Calculations on intermetallic ScZr4Cu [P4/mmm, #123] with DFT-PBEsol yield an out-of-plane (c-axis) ρλ product of 29.92 10⁻¹⁶ Ω m².

Calculations on LiSrCuF6 [P312] (+1.5% uniaxial strain along [1-100]) with DFT-HSE06 yield a frequency of the lowest Γ-point optical mode (negative values denote imaginary frequencies) of 93.08 1/cm.

With DFT-HSE06, we obtain for AlNiP [I4/mmm] a calculated electronic band gap of 0.00 eV.

Calculations on intermetallic RhCuAg4 [Pmmm, #47] with N12 yield a formation energy from the elements of 0.15 eV per atom.

Calculations on ordered Mg0.25Zn0.75O [P-43m, #215] (at p = 4 GPa) with DFT-HSE06 yield a calculated min. direct gap of 2.993 eV. When Mg0.25Zn0.75O (alloy, wurtzite, P63mc) is measured, the band gap is 3.8 eV (film, 300 K, optical absorption).

With DFT-r2SCAN, we obtain for AlGa2B6 [R-3m] a calculated electronic band gap of 0.00 eV.

With DFT-PBEsol, we obtain for ordered Mg0.2Hg0.4Zn0.4S [Imm2, #44] a B0 of 66 GPa.

Calculations on the palladium nickel antimonide PdNiSb [F-43m, #216] (constrained to the AuNiSb lattice) with DFT (LDA) yield a net magnetic moment μ of 0.00 μ_B/atom.